C18H22N2O4 (P-1): calculated and measured properties

Volume
- calculated, SevenNet-0+D3(BJ) (machine-learned potential): 8.153 Å³/atom
- calculated, r²SCAN+rVV10: 8.39 Å³/atom
- calculated, rVV10: 8.524 Å³/atom
- calculated, HSE06+D3: 8.709 Å³/atom
- lab: 9.14 Å³/atom (293 K, diffraction)